Simulation summary

We ran r2SCAN on Pr2ThAl4 (Immm) (remark: 4f moments left out) and found that its largest site-resolved magnetic moment is 0.18 μB, its magnetic polarization J is 0.07 T, its absolute spin polarisation at the Fermi level is 39 % and its energy of the lowest non-ferromagnetic order relative to the ferromagnetic state is 7 meV per magnetic atom. We ran r²SCAN+rVV10 on trigonal CaGeCl6(0001) surface (P312) and found that its semilocal ionisation potential IP = E_vac − E_V is 8.11 eV and its CBM depth below vacuum (semi-local functional) is 5.28 eV. When the (211) surface of CsCl-type RhIn (Pm-3m) is calculated with r²SCAN+rVV10, the specific surface energy is 1.72 J m⁻². When orthorhombic KP4N7(010) surface (Pmn2_1) is calculated with r2SCAN, the specific surface energy is 1.19 J m⁻². When WS2 doped to 10^20.7 cm⁻³ with niobium and grown at 1100 °C with the anion chemical potential a fraction 0.7 of the way from the anion-poor to the anion-rich limit is calculated with HSE06 defect energies with mass action, the log₁₀ of the hole density in cm⁻³ is 20.70 and the dopant chemical potential relative to saturation is 0.0769 eV. We ran r²SCAN+rVV10 on monoclinic BaAsS3 (C2/m) and found that its formation enthalpy is -1.11 eV atom⁻¹. We ran HSE06 on aragonite-type lanthanum borate and found that its computed minimum direct band gap is 6.72 eV. When tetragonal double perovskite Sr2GaSbO6 is calculated with rev-vdW-DF2, the magnetic moment per atom is 0.00 μB/atom. We ran PBE on tetragonal La3ThN4 (P4/mmm) and found that its density is 7.99 g cm⁻³, its cohesive energy (E_coh) is 6.39 eV atom⁻¹ and its density of states at the Fermi energy is 0.23 per eV per atom. When orthorhombic Ba2CdAs2 (Cmc2_1) is calculated with r2SCAN, the V/N is 32.9 Å³ per atom. Experimentally, it has a volume of 32.18 Å³/atom (150 K, diffraction). When CaCuAl9 (P4/nmm) (no spin) is calculated with r2SCAN, the density is 3.03 g cm⁻³, the cohesive energy (E_coh) is 3.55 eV atom⁻¹ and the density of states at the Fermi energy is 0.392 per eV per atom. We ran the study of doping limits (r²SCAN, against HSE06's band edges) on trigonal Tl2SnF6 (P-3m1) and found that its n-type dopability limit below the conduction-band minimum (CBM) is 1.06 eV.